At the LAK level, rhombohedral CaY2CrO6 (R-3, no. 148) (remark: doubtful: it includes the strain energy of another functional's geometry) shows a formation energy of -3.16 eV/atom.
According to r2SCANh, Sr2TiSnO6 (I4/m) has a calculated band gap of 4.21 eV.
At the DFT (LDA) level, layered Li2MnO3 (under biaxial strain of -3% in the (001) plane) shows a largest spin moment on one atom of 2.476 μB, an energy relative to the unstrained cell of 16.13 meV/atom and a mean in-plane stress, positive in tension of -10.94 GPa. Measurements on Li2MnO3 (C2/m) find an ordered moment of 2.29 μB (for Mn, roughly, at 10 K, by neutron diffraction, on a single crystal).
According to r2SCAN+rVV10, monoclinic NiPS3 (nickel hexathiohypodiphosphate) (C2/m, no. 12) (under biaxial strain of +0.5% in the (001) plane) has a calculated smallest direct gap of 1.650 eV. In the lab, unstrained NiPS3 (C2/m) shows a band gap of 1.6 eV.
According to DFT (PBEsol), an isolated sheet of MoS2 (moly disulfide) (ε_biax = -1.6% in plane) has an ionization potential of 5.89 eV.
According to DFT (PBEsol), rhombohedral YInN2 (R-3m, no. 166) (cell parameters taken from ScInN2) has an electron effective mass of 0.53 m_e.
According to SevenNet-0 (machine-learned potential), orthorhombic Fe3PtPdNi (Amm2, no. 38) (+0.8% [100] uniaxial strain) has an energy relative to the unstrained cell of 0.381 meV/atom and a uniaxial stress, positive in tension of 1.147 GPa.
At the MACE-MPA-0 (machine-learned potential) level, tetragonal Zn3SeTe2 (I-4m2, no. 119) (Imm2 site ordering) shows a volume of 27.8 Å³/atom.
According to DFT (PBE), rhombohedral LaCrO3 (lanthanum orthochromite) (R-3c, no. 167) has a formation energy of -2.81 eV/atom. In experiments on LaCrO3 (Pnma), the formation enthalpy is -1536 kJ/mol (298.15 K, from solid-state cell emf measured at 875-1175 K).
At the DFT (PBEsol) level, Sr2HfSnO6 (C2/m) shows an electron effective mass of 0.38 m_e.
At the DFT (PBE) level, tetragonal WReO6 (P4/mmm, no. 123) shows a density of 6.973 g/cm³, a mean distance to the nearest neighbour of 1.899 Å, a lattice constant a of 3.813 Å, a lattice constant c of 7.631 Å and a mean distance from the Re site to its 6 nearest neighbours of 1.900 Å.
At the GFN1-xTB (tight binding) level, zinc-blende Si0.5Ge0.5 (F-43m, no. 216) (under biaxial strain of -0.75% in the (001) plane) shows a volume of 23.0 Å³/atom.
At the PBE+D3(BJ) level, trigonal ordered TiSe1.5Te0.5 (P3m1, no. 156) shows a volume of 22.2 Å³/atom.
At the DFT (LDA) level, monoclinic WGe3O8 (C2, no. 5) shows an electron effective mass of 1.01 m_e.
At the PBE+D3(BJ) level, NiAs-type MoN (P63/mmc) shows a lattice constant a of 2.837 Å, a lattice constant c of 5.658 Å, a density of 9.259 g/cm³, a mean distance to the nearest neighbour of 2.164 Å and a shortest distance from Mo to another atom of 2.164 Å. In experiments on MoN (hexagonal), the density is 9.2 g/cm³ (298 K).
According to DFT (r2SCAN), monoclinic In4Al2P3Sb3 (Cm, no. 8) has a lattice constant a of 15.85 Å, a lattice constant b of 4.280 Å, a lattice constant c of 10.34 Å, a density of 4.785 g/cm³, a mean distance to the nearest neighbour of 2.570 Å and a β of the conventional cell of 106.0 °.
According to MACE-MPA-0 (machine-learned potential), trigonal TiNbN2 (P321, no. 150) has a shear modulus (Hill average) of 107.1 GPa, a Young's modulus (Hill average) of 285.1 GPa, an elastic constant C11 of 427.9 GPa, an elastic constant C12 of 238.7 GPa, an elastic constant C13 of 168.3 GPa and an elastic constant C33 of 525.4 GPa.
At the DFT (r2SCAN) level, cubic Nb3MoN4 (Pm-3m, no. 221) shows a volume of 10.8 Å³/atom.
According to MACE-MPA-0 (machine-learned potential), KCu2VSe4 (Ama2) (-3% biaxial strain in the (100) plane, other dimensions held) has an energy relative to the unstrained cell of 8.391 meV/atom and a mean in-plane stress, positive in tension of -1.863 GPa.
At the PBE+U level, orthorhombic Eu2Zn5Sb (Cmcm, no. 63) shows a formation energy of -0.41 eV/atom.
At the DFT (PBEsol) level, trigonal Na2CuBr3 (P-3m1, no. 164) shows an electron effective mass of 0.27 m_e.
According to DFT (PBEsol), tetragonal Zr3Ga2 (P4/mbm, no. 127) (under biaxial strain of +1.5% in the (001) plane) has a strain normal to the (001) plane of -2.423 %.
At the PBE+D3(BJ) level, trigonal NbW2MoS8 (P3m1, no. 156) (under biaxial strain of +2% in the (0001) plane) shows a volume of 18.2 Å³/atom.
At the DFT (PBEsol) level, monoclinic Hf3Zr3Si2O16 (C2, no. 5) (remark: doubtful: it includes the strain energy of another functional's geometry) shows a formation energy of -3.41 eV/atom.